triclinic V2AgO6 in P-1, external pressure of 4 GPa by PBEsol -> max. atomic spin moment ms 0.000 Bohr magnetons
V12SnAs3 in Fm-3 by r2SCAN -> mass density 7.308 g/cc, mean nearest-neighbour distance 2.416 Å, a 9.538 Å, mean Sn-site bond distance (CN = 12) 2.730 Å
monoclinic Pb2CdSn3S6 in C2/m, -3% axial strain along [100] at fixed cross-section by PBEsol -> mean nearest-neighbour distance 2.694 Å, shortest S nearest-neighbour distance 2.573 Å, maximum first-shell bond length around sulfur 3.040 Å
rhombohedral Sc4Ir3 in R-3m by PBEsol (remark: without LO-TO splitting) -> highest optical phonon frequency at Γ 279 cm⁻¹
Sr2FeTaO6 in P4/mmm, +3% biaxial strain in the (001) plane by HSE06 -> magnetic moment 0.50 μB/atom
cubic K2SnCl6, (001) in-plane biaxial strain of -2% by r2SCAN -> cell volume per atom 27.2 Å3/atom; vs measured: unstrained K2SnCl6 (Fm-3m): volume = 27.45 Å³/atom (diffraction)
trigonal AgNi3Cu2 in P-3m1, at the lattice parameters of CoNi3Cu2 by r2SCAN+rVV10 -> computed energy gap 0.00 eV
Co2BiSbO6 in R-3 by PET-OMat-S (machine-learned potential) -> second-order elastic constant C44 52.36 GPa, Hill-averaged Poisson ratio 0.301, vL (polycrystal) 5.484 km/s, transverse acoustic velocity vT in polycrystalline form 2.927 km/s, elastic-constant Debye temperature TD 407.9 K
orthorhombic CaMgMn4O10 in Amm2 by r2SCAN (remark: not the ground state) -> max. atomic spin moment ms 2.369 Bohr magnetons
CuInTe2 in Pmn21, +3% biaxial strain in the (001) plane by HSE06 -> cell volume per atom 31.4 Å3/atom; vs measured: unstrained CuInTe2 (I-42d): volume = 29.33 Å³/atom (diffraction)
H6VO3F3 in R3m by PBEsol -> mass density 2.201 g/cc, mean nearest-neighbour distance 1.202 Å
tetragonal TaPtNi2 in P4/mmm by r2SCAN -> cell volume per atom 13.3 Å3/atom